When BaNiZnAs2 [I-4m2] is calculated with PBEsol (remark: without LO-TO splitting), the highest-frequency Γ mode without LO–TO splitting is 227 cm⁻¹.

We ran PBEsol on MoSnO4 [P213] (+3% biaxial strain in the (001) plane, other dimensions held) (remark: without LO-TO splitting) and found that its highest-frequency Γ mode without LO–TO splitting is 917 cm⁻¹. As measured, MoSnO4 (P213) has a highest zone-centre phonon of 911 cm⁻¹ (nanostructure, Raman).

We ran r²SCAN on Cu2HgIn2Se5 [Cm] (remark: without LO-TO splitting) and found that its highest-frequency Γ mode without LO–TO splitting is 222 cm⁻¹.

When rhombohedral Bi2Te3 [R-3m] (-2.4% uniaxial strain along [1-100]) is calculated with rVV10 (remark: without LO-TO splitting), the highest-frequency Γ mode without LO–TO splitting is 135 cm⁻¹. When unstrained Bi2Te3 (tetradymite, R-3m) is measured, the highest zone-centre phonon is 134 cm⁻¹ (Raman spectroscopy).

We ran PET-OMat-S (machine-learned potential) on monoclinic Fe2CoPd3 intermetallic [P2/m] (remark: without LO-TO splitting) and found that its highest-frequency Γ mode without LO–TO splitting is 238 cm⁻¹.

We ran HSE06 on tetragonal FeAu intermetallic [P4/nmm] (remark: without LO-TO splitting) and found that its highest-frequency Γ mode without LO–TO splitting is 240 cm⁻¹.

When monoclinic palladium diselenide [P21/c] (biaxially strained by -2% in the (001) plane) is calculated with LDA (remark: without LO-TO splitting), the highest-frequency Γ mode without LO–TO splitting is 251 cm⁻¹. Measurements on unstrained PdSe2 (orthorhombic puckered pentagonal layered, Pbca) find a highest zone-centre phonon of 271.5 cm⁻¹ (300 K, Raman).

We ran r2SCAN+D3(BJ) on monoclinic SSe3Ti2 [Pm] (remark: without LO-TO splitting) and found that its highest-frequency Γ mode without LO–TO splitting is 353 cm⁻¹.

When TiTe4 [P4/mcc] is calculated with r²SCAN (remark: without LO-TO splitting), the highest-frequency Γ mode without LO–TO splitting is 241 cm⁻¹.

We ran r²SCAN on NiCu4 [I4/m] (+2.4% biaxial strain in the (001) plane) (remark: without LO-TO splitting) and found that its highest-frequency Γ mode without LO–TO splitting is 237 cm⁻¹.

We ran r²SCAN on Ta2S5 [C2/c] (remark: without LO-TO splitting) and found that its highest-frequency Γ mode without LO–TO splitting is 462 cm⁻¹.

We ran HSE06+D3 on monoclinic Al2BrClSe2 [Cm] (remark: without LO-TO splitting) and found that its highest-frequency Γ mode without LO–TO splitting is 556 cm⁻¹.

We ran HSE06 on tetragonal TiTaNb intermetallic [I4mm] (remark: without LO-TO splitting) and found that its highest-frequency Γ mode without LO–TO splitting is 204 cm⁻¹.

We ran PET-MAD-S 1.6 (machine-learned potential) on MoVB4 [P6/mmm] (remark: without LO-TO splitting) and found that its highest-frequency Γ mode without LO–TO splitting is 831 cm⁻¹.

When tetragonal Cs3AuI2 (cesium gold iodide) [I4/mmm] is calculated with r²SCAN (remark: without LO-TO splitting), the highest-frequency Γ mode without LO–TO splitting is 71 cm⁻¹.

When monoclinic arsenic sulfoiodide [P21/m] is calculated with PBEsol+D3 (remark: without LO-TO splitting), the highest-frequency Γ mode without LO–TO splitting is 309 cm⁻¹.

We ran r2SCAN+D3(BJ) on trigonal In2SSe [P3m1] (remark: without LO-TO splitting) and found that its highest-frequency Γ mode without LO–TO splitting is 280 cm⁻¹.

We ran PET-OMat-S (machine-learned potential) on Sn3Pb3Si2 [P3m1] (+1% biaxial strain in the (0001) plane, other dimensions held) (remark: without LO-TO splitting) and found that its highest-frequency Γ mode without LO–TO splitting is 383 cm⁻¹.

When rhombohedral AsBIn3Sb3 [R3m] is calculated with PBEsol (remark: without LO-TO splitting), the highest-frequency Γ mode without LO–TO splitting is 521 cm⁻¹.

We ran vdW-DF-cx on tetragonal tin(IV) chloride [I-42m] (remark: without LO-TO splitting) and found that its highest-frequency Γ mode without LO–TO splitting is 364 cm⁻¹.

We ran PBEsol on sodalite-type Mg4N12P6S (remark: without LO-TO splitting) and found that its highest-frequency Γ mode without LO–TO splitting is 1141 cm⁻¹.

When orthorhombic Ba2PtAu intermetallic [Amm2] is calculated with HSE06 (remark: without LO-TO splitting), the highest-frequency Γ mode without LO–TO splitting is 105 cm⁻¹.

When HgZn4Te5 [R3m] is calculated with Stillinger-Weber (force field) (remark: without LO-TO splitting), the highest-frequency Γ mode without LO–TO splitting is 275 cm⁻¹.

When trigonal C2LaNY2 [P-3m1] ((0001)-plane biaxial strain: +2%, cell clamped out of plane) is calculated with r²SCAN (remark: without LO-TO splitting), the highest-frequency Γ mode without LO–TO splitting is 451 cm⁻¹.

When TeSe3O8 [Ama2] (-1% uniaxial strain along [010]) is calculated with HSE06+D3(BJ) (remark: without LO-TO splitting), the highest-frequency Γ mode without LO–TO splitting is 940 cm⁻¹.

When PtS [P42/m] (-4.5% uniaxial strain along [110]) is calculated with PET-MAD-S 1.6 (machine-learned potential) (remark: without LO-TO splitting), the highest-frequency Γ mode without LO–TO splitting is 442 cm⁻¹.

We ran r²SCAN on InAlWO6 [P-31c] (+2% biaxial strain in the (0001) plane) (remark: without LO-TO splitting) and found that its highest-frequency Γ mode without LO–TO splitting is 808 cm⁻¹.

We ran r²SCAN on rhombohedral Al5As6In2Sb [R3m] (remark: without LO-TO splitting) and found that its highest-frequency Γ mode without LO–TO splitting is 378 cm⁻¹.

We ran MACE-MPA-0 (machine-learned potential) on tetragonal NbW4 intermetallic [I4/m] (remark: without LO-TO splitting) and found that its highest-frequency Γ mode without LO–TO splitting is 244 cm⁻¹.

When rhombohedral Hg5Se2Te3 [R3m] is calculated with Stillinger-Weber (force field) (remark: without LO-TO splitting), the highest-frequency Γ mode without LO–TO splitting is 206 cm⁻¹.

When cubic Rb2LiYI6 (rubidium lithium yttrium iodide) [Fm-3m] is calculated with SevenNet-0 (machine-learned potential) (remark: without LO-TO splitting), the highest-frequency Γ mode without LO–TO splitting is 154 cm⁻¹.

When hexagonal SnFe3Ge2 (tin iron germanide) [P6/mmm] is calculated with HSE06 (remark: without LO-TO splitting), the highest-frequency Γ mode without LO–TO splitting is 296 cm⁻¹.